DFT results

formula & space group & system & functional & remark & result & experiment \\
\hline
ScGa2AlN4 & R-3m & on the lattice of ScIn2AlN4 & hybrid DFT (HSE06) & - & calculated direct gap Eg,dir 2.780 eV & - \\
Ba2LaTaO6 & R-3 & - & DFT (PBEsol) & - & calculated direct gap Eg,dir 3.814 eV & - \\
Rb2AsAgCl6 & Fm-3m & on the lattice of Rb2ScAgCl6 & hybrid DFT (HSE06) & - & calculated direct gap Eg,dir 3.300 eV & - \\
FeRu3Ga12 & Amm2 & +3.6% biaxial strain in the (001) plane, other dimensions held & AM05 & - & calculated direct gap Eg,dir 0.435 eV & - \\
ZnSiO3 & Amm2 & on the lattice of ZnGeO3 & hybrid DFT (HSE06) & - & calculated direct gap Eg,dir 4.543 eV & - \\
CaSnCl4 & C2/m & - & rVV10 & - & calculated direct gap Eg,dir 2.947 eV & - \\
SiP & R3m & - & r2SCAN+rVV10 & - & calculated direct gap Eg,dir 2.206 eV & SiP (Cmc21): band gap 1.71 eV \\
SrO2 & C2/c & -1.5% biaxial strain in the (001) plane & DD-RSH-CAM & - & calculated direct gap Eg,dir 7.762 eV & - \\
AuCl & I4_1/amd & +3% biaxial strain in the (001) plane, other dimensions held & HSE06@PBE & - & calculated direct gap Eg,dir 2.786 eV & - \\
AlB3N4 & P-43m & +3% uniaxial strain along [111] & hybrid DFT (HSE06) & - & calculated direct gap Eg,dir 4.933 eV & - \\
CdSn3O4 & Amm2 & +1% biaxial strain in the (001) plane & HSE06+D3(BJ) & doubtful & calculated direct gap Eg,dir 1.907 eV & - \\
ScInSb2S6 & R3m & - & DFT (r2SCAN) & - & calculated direct gap Eg,dir 1.005 eV & - \\
Sr2TeBr2 & R-3m & - & DD-RSH-CAM & - & calculated direct gap Eg,dir 5.105 eV & - \\
SnSi3 & P-3m1 & - & hybrid DFT (HSE06) & - & calculated direct gap Eg,dir 0.562 eV & - \\
CaHfGeO5 & C2/c & +2% biaxial strain in the (001) plane & RS-DDH+SOC & - & calculated direct gap Eg,dir 6.451 eV & - \\
Ge3Si4 & R-3m & - & hybrid DFT (HSE06) & - & calculated direct gap Eg,dir 1.643 eV & - \\
Ca4Po3Te & Pm-3m & - & DD-r2SCANH & - & calculated direct gap Eg,dir 2.627 eV & - \\
RbYIn2Cl6 & R3 & - & HISS & - & calculated direct gap Eg,dir 4.820 eV & - \\
ThSe2Cl2 & C2/m & -1.5% biaxial strain in the (001) plane & HSE06+D3(BJ) & - & calculated direct gap Eg,dir 1.971 eV; strain energy per atom 2.857 meV atom⁻¹; direction-averaged in-plane stress σip (positive for tension) -1.104 GPa & - \\
tetragonal AgGaS2 & - & -1.5% biaxial strain in the (110) plane & hybrid DFT (HSE06) & - & calculated direct gap Eg,dir 2.285 eV; strain energy per atom 3.260 meV atom⁻¹; direction-averaged in-plane stress σip (positive for tension) -1.599 GPa & unstrained AgGaS2 (I-42d): band gap 2.62 eV (298 K) \\
CuAu-ordered GaAlN2 & - & - & PBE0 & - & calculated direct gap Eg,dir 4.894 eV & - \\
ZnHgIn2F10 & P-1 & - & DFT (r2SCAN) & - & calculated direct gap Eg,dir 2.968 eV & - \\
Sn5S2Se2Te & R3m & +2.4% biaxial strain in the (10-10) plane, other dimensions held & GW (G0W0@r2SCAN) & doubtful: the cells may differ in a second way, such as a distortion that only some of them made, so their differences needn't come from the stated change & calculated direct gap Eg,dir 0.393 eV & - \\
ZnSiN2 & R3m & at 20 GPa & PBE0 & - & calculated direct gap Eg,dir 3.311 eV & - \\
Mg2SeTe & I-42d & - & PBE0 & - & calculated direct gap Eg,dir 3.843 eV & - \\
Ga3AlBP5 & Imm2 & on the lattice of Ga3AlBAs5 & DFT (r2SCAN) & - & calculated direct gap Eg,dir 1.125 eV & - \\
Mg2Zn3O5 & R-3m & - & DFT (PBEsol) & - & calculated direct gap Eg,dir 2.040 eV & Zn0.6Mg0.4O (alloy, wurtzite, P63mc): optical gap 4.35 eV (film, 298 K, approximate, excitonic absorption edge, barrier layers, optical transmittance) \\
InGaS2Se & Cm & - & DFT-LDA & - & calculated direct gap Eg,dir 0.315 eV & - \\
NaLiV2S4 & P-3m1 & - & hybrid DFT (HSE06) & - & calculated direct gap Eg,dir 0.998 eV & - \\
ZrW2O8 & C2/m & - & hybrid DFT (HSE06) & - & calculated direct gap Eg,dir 4.926 eV & ZrW2O8 (P213): band gap 4.0 eV \\
In6AlP5As2 & R3m & - & hybrid DFT (HSE06) & - & calculated direct gap Eg,dir 1.151 eV; hole effective mass (harmonic mean over directions) 0.221 m₀ & - \\
Mg3ZnO4 & P4/nmm & -2.25% biaxial strain in the (001) plane, other dimensions held & DD-RSH-CAM & - & calculated direct gap Eg,dir 7.403 eV & - \\